{"compound": "TlSe-type InGaTe2", "space_group": "I4/mcm", "method": "vdW-DF-cx", "remark": "doubtful: it includes the strain energy of another functional's geometry", "heat of formation [eV/atom]": -0.32}
{"compound": "KSbN2O8", "space_group": "R-3", "system": "+1.5% biaxial strain in the (0001) plane", "method": "DFT-PBE", "volume [Å³ per atom]": 12.5}
{"compound": "K2GeAs2", "space_group": "Ibam", "method": "WC", "average electron effective mass [mₑ]": 1.05}
{"compound": "t-Se", "system": "+3% biaxial strain in the (0001) plane", "method": "rVV10", "average electron effective mass [mₑ]": 0.17}
{"compound": "InGaAlN3", "space_group": "P3m1", "system": "+3.6% uniaxial strain along [11-20]", "method": "DFT-PBEsol", "orientationally averaged effective hole mass (harmonic average) [mₑ]": 0.535, "strain-induced change in total energy [meV per atom]": 10.56, "uniaxial tensile stress (negative in compression) [GPa]": 7.568}
{"compound": "Rb3K3Au2O2", "space_group": "P-4m2", "system": "+1.2% uniaxial strain along [110]", "method": "DFT-PBE", "lattice parameter a [Å]": 5.500, "c-axis lattice parameter [Å]": 10.91, "ρ_calc [g/cm3]": 4.022, "mean NN distance [Å]": 2.941, "shortest K nearest-neighbour distance [Å]": 2.644, "longest K–X distance (X = first-shell neighbor) [Å]": 2.750}
{"compound": "TiYO3", "space_group": "P3m1", "system": "at 5 GPa", "method": "DFT-r2SCAN", "theoretical bandgap energy [eV]": 0.00, "experimental value": "TiYO3 (perovskite, Pnma) at ambient pressure: band gap = 1.0 eV (Mott insulator)"}
{"compound": "KMnZn3F9", "space_group": "P-6c2", "method": "PBE+U", "lattice parameter a [Å]": 7.167, "c-axis lattice parameter [Å]": 11.68}
{"compound": "HfZrNbN3", "space_group": "Imm2", "system": "-2% uniaxial strain along [100]", "method": "DFT-PBEsol", "longest Hf–X distance (X = first-shell neighbor) [Å]": 2.231, "mean lateral strain ε_lat [%]": 0.595}
{"compound": "tetragonal BaC2", "space_group": "I4/mmm", "method": "GW (G0W0@LDA)", "theoretical bandgap energy [eV]": 3.54}
{"compound": "C5Si", "space_group": "P3m1", "system": "+1.5% biaxial strain in the (0001) plane", "method": "non-SCC DFTB+LJ (tight binding)", "theoretical direct band gap [eV]": 4.588}
{"compound": "Ti2NbAlC2", "space_group": "P3m1", "system": "at 12 GPa", "method": "DFT-PBE", "N(E) within ~0.4 eV of E_F [states/eV per atom]": 0.313}
{"compound": "LiNbO3", "space_group": "C2/m", "method": "MACE-MPA-0 (machine-learned potential)", "volume [Å³ per atom]": 12.7, "experimental value": "LiNbO3 (R3c): volume = 10.63 Å³/atom (293 K, diffraction)"}
{"compound": "BiCl3", "system": "sheet, on the lattice of YCl3", "method": "DFT (LDA)", "average electron effective mass [mₑ]": 0.55}
{"compound": "Sc2Ge2Te5", "space_group": "P-3m1", "system": "-0.75% biaxial strain in the (0001) plane", "method": "rev-vdW-DF2", "strain-induced change in total energy [meV per atom]": 0.920, "average of the two in-plane principal stresses (tension taken as positive) [GPa]": -0.654}
{"compound": "Mg4CdTe5", "space_group": "R3m", "method": "MACE-MPA-0 (machine-learned potential)", "polycrystalline shear modulus in the Voigt-Reuss-Hill approximation [GPa]": 11.66, "VRH Young's modulus [GPa]": 31.40, "stiffness matrix element C11 [GPa]": 53.23, "stiffness matrix element C12 [GPa]": 26.52, "stiffness matrix element C13 [GPa]": 22.88, "stiffness matrix element C33 [GPa]": 56.10}